Computed values

LiCuS(11-20) surface (P63/mmc), d_slab = 3.9 Å by r²SCAN+D3(BJ) => E_vac − E_VBM 4.19 eV
SiO2 (P1), point defect Ga_Si (site 1 of 4), 1 out of 8 by PBEsol => computed widest DOS gap near the Fermi level E_F 5.143 eV, computed energy gap between occupied and unoccupied states 0.089 eV [experiment: undoped SiO2 (phase not stated): band gap 9.0 eV (indirect)]
α-Ga(0 0 1) surface, d_slab = 4.6 Å by PBE => surface energy 0.56 J/m2 [experiment: Ga (Cmce): mean surface energy 0.77 J/m² (293 K)]
Ca2CuO2Br2 (I4/mmm) by RPBE (remark: doubtful: it includes the strain energy of another functional's geometry) => ΔE_f -1.75 eV atom⁻¹
HfSTe (P3m1), sheet, 2 layers by LDA+SOC (remark: doubtful) => vacuum work function 5.06 eV
Ca2As (I4/mmm), (100) surface, 6.9 Å film by PBE => mean nearest-neighbour (NN) spacing 3.029 Å, z_max − z_min of the slab's atomic positions 5.676 Å, minimum distance between any two atoms 2.843 Å
TaGe2 (P6222), (0001) surface, 11.2 Å film by AM05 => vacuum work function 4.21 eV
CuBS2(1 1 0) surface (I-42d), d_slab = 7.0 Å by PBEsol => computed min. direct gap 1.468 eV [experiment: bulk CuBS2 (I-42d): band gap 3.61 eV (powder, UV-Vis diffuse reflectance)]